| Compound | Symmetry | System | Theory | Magnetic moment per atom [μB/atom] | measured |
|---|---|---|---|---|---|
| LaMnSi2 (lanthanum manganese silicide) | Cmcm, no. 63 | (001) surface, 4.0 Å thick film | r²SCAN+rVV10 | 0.96 | - |
| rutile VO2 | - | (100) surface, 11.3 Å thick film | PBEsol | 0.33 | - |
| Fe2Co | Fmmm | (010) surface, 9.9 Å film | RPBE | 2.33 | - |
| TiVSe2Te2 | Pm, no. 6 | isolated sheet, 1-layer | LDA | 0.18 | - |
| Mo8MnCoPt2Ni4 | I4/mmm, no. 139 | - | BLYP | 0.09 | - |
| HfTaNbTiO8 | Cmm2 | - | r2SCAN | 0.17 | - |
| CoNiSi2 | - | (110) film, about 9 Å thick ({110} on the underlying tetragonal axes), with Fe for the outermost Co | PBE | 0.19 | - |
| intermetallic NiCu | C2/m, no. 12 | (110) surface, 9.5 Å thick film | WC | 0.19 | - |
| intermetallic CoPd2Ni | Pmm2, no. 25 | - | WC | 0.81 | - |
| intermetallic CoPtNi | I4mm, no. 107 | - | PBEsol | 0.92 | - |
| CuFe | R-3m | - | PBE | 1.26 | CuFe (alloy, Fm-3m): saturation moment per atom = 1.162 μB (0 K, saturation magnetization) |
| Fe2AsCl | P4mm, no. 99 | isolated sheet, 1-layer | LDA | 1.21 | - |
| Ti2VSnS4Se4 | - | isolated sheet | PBEsol | 0.09 | - |
| intermetallic Mn3Sn | P63/mmc, no. 194 | (0001) surface, 4.3 Å thick film | PBE | 2.46 | - |
| intermetallic CoPd | Pmmn, no. 59 | (100) surface, 4.0 Å thick film | optB88-vdW | 1.15 | - |
| intermetallic Fe2Co5 | C2/m, no. 12 | (100) surface, 12.2 Å thick film | PBEsol | 1.95 | - |